DFT results

Ga₃InAl₂As₆ in P31m, -0.8% (0001) biaxial strain
functional: HSE06@PBE
computed lowest direct band-gap energy E_dir: 1.252 eV

MoWNb₂S₆Se₂, 2D sheet
functional: DFT (LDA)
N(E) within ~0.2 eV of E_F: 0.515 states/eV per atom

rock-salt MgS in Fm-3m, -2% (001) biaxial strain
functional: GLLB-SC
computed lowest direct band-gap energy E_dir: 6.433 eV

NbMoSe4, sheet, +0.8% biaxial strain in its plane
functional: DFT-PBEsol
average nearest-neighbour interatomic distance: 2.543 Å
thickness t measured between outermost atomic centres: 3.345 Å
shortest Mo–neighbor distance in the first coordination shell: 2.535 Å
longest Mo bond length in the first coordination shell: 2.543 Å

PbSiGe₂ in R3m
functional: SevenNet-0 (machine-learned potential)
remark: doubtful: it relaxed to a cell whose proportions differ from the given one's by over 8%
bulk modulus B: 41 GPa

rutile GeO2 in P42/mnm, at 8 GPa
functional: HSE06@PBE
computed lowest direct band-gap energy E_dir: 4.194 eV
experiment: GeO2 (rutile, P42/mnm) at ambient pressure: band gap = 4.68 eV (10 K, optical absorption)

Al₂ScYN₄ in C2/m
functional: PET-OMAD-S (machine-learned potential)
bulk modulus B: 192 GPa

AlLaBaO₄ in I4mm
functional: SevenNet-l3i5 (machine-learned potential)
remark: doubtful: it relaxed to a cell whose proportions differ from the given one's by over 8%
bulk modulus B: 112 GPa

spinel Sn3N4 in Fd-3m
functional: DFT-PBEsol
mass density: 7.407 g/cm3
average nearest-neighbour interatomic distance: 2.122 Å
a-axis length: 9.042 Å
average Sn-site bond length (first coordination sphere): 2.161 Å
experiment: density = 7.42 g/cm³ (γ, spinel), a = 9.037 Å (γ, spinel)

PtMoS₄ in P-3m1, -1% strain applied along the [0001] axis
functional: PBE+D3(BJ)
a-axis length: 3.242 Å
c: 22.90 Å
mass density: 6.682 g/cm3
average nearest-neighbour interatomic distance: 2.420 Å
shortest Pt–neighbor distance in the first coordination shell: 2.405 Å
longest Pt bond length in the first coordination shell: 2.448 Å

WMoN2 in Pmm2, -1.2% uniaxial strain along [001]
functional: DFT-PBE
N(E) within ~0.2 eV of E_F: 0.509 states/eV per atom
average Fermi velocity: 5.583 10⁵ m/s

Cd₃ZnS₄ in Cm
functional: HSE06@PBE
computed lowest direct band-gap energy E_dir: 2.292 eV